Calculated properties

With rev-vdW-DF2, we obtain for rhombohedral AgPO3 (silver metaphosphate) in R3m a mean electron mass of 0.43 electron masses.
With PW91, we obtain for α-magnesium (under biaxial strain of -2% in the (0001) plane) a volume of 22.3 Å³ per atom. Measurements on unstrained Mg (P63/mmc) find a volume of 23.79 Å³/atom (diffraction).
With r2SCAN, we obtain for GaB5N3Sb3 in P3m1 (at 4.5 GPa) a density of states within about 0.4 eV of the Fermi level of 0.207 states/eV per atom.
With LDA, we obtain for tetragonal Ir-Rh-Co-Al compound Ir2RhCoAl4 in P4/mmm (remark: doubtful: it includes the strain energy of another functional's geometry) an energy of formation of -0.87 eV per atom.
With revPBE, we obtain for rhombohedral Au-In-Sn compound Au2In3Sn in R-3m (50% unlike-species pairs, R-3m ordering) (remark: doubtful: it includes the strain energy of another functional's geometry) an energy of formation of -0.19 eV per atom.
Calculations on hexagonal Fe-Ni compound Fe7Ni in P-6m2 (uniaxial strain ε = -2% along [0001]) with PBEsol yield a net moment of 0.17 μB per atom.
Calculations on triclinic ClHNi4 in P-1 (with the lattice vectors of V4HCl) with PBE yield a net moment of 0.42 μB per atom.
Calculations on trigonal ordered Hg0.25Zn0.75Te in P3m1 with Stillinger-Weber (force field) yield a volume of 29.6 Å³ per atom.
With PBEsol, we obtain for orthorhombic tin lead silicide Sn2PbSi5 in Cmm2 (under biaxial strain of -2% in the (001) plane) a volume of 24.8 Å³ per atom.
With PBE, we obtain for hexagonal ordered Sn0.5Si0.5C in P6_3mc (uniaxial strain ε = -0.5% along [0001]) (remark: without LO-TO splitting) a top optical phonon of 863 cm⁻¹.
Calculations on orthorhombic AsIPbSr in Pmm2 (under 2 GPa pressure) with PET-OMAD-S (machine-learned potential) yield a volume of 40.9 Å³ per atom.
Calculations on orthorhombic ClCsGeI2 in Pmmm with PBEsol yield an energy of formation of -1.11 eV per atom.
Calculations on hexagonal HfN (hafnium nitride) in P6_3/mmc (initialized in the P63/mmc phase) with PBEsol yield a volume of 11.3 Å³ per atom. Experiment gives HfN (Fm-3m) a volume of 11.53 Å³/atom (diffraction).
Calculations on orthorhombic ordered GeS0.5Se0.25Te0.25 in Pmmm with r2SCAN yield a density of 5.261 g/cm³, a mean distance to the nearest neighbour of 2.778 Å, a lattice constant a of 3.968 Å, a lattice constant b of 5.628 Å, a lattice constant c of 7.931 Å and a mean distance from the Ge site to its 6 nearest neighbours of 2.808 Å.
With LDA, we obtain for tetragonal strontium manganese silicide SrMnSi in P4/nmm a density of states within about 0.2 eV of the Fermi level of 0.788 states/eV per atom, a spin polarisation near the Fermi level of -11.19 % and a largest spin moment on one atom of 1.867 μB.
Calculations on trigonal ordered Hf0.5Zr0.5Se2 in P-3m1 with PBE+D3(BJ) yield a volume of 24.3 Å³ per atom.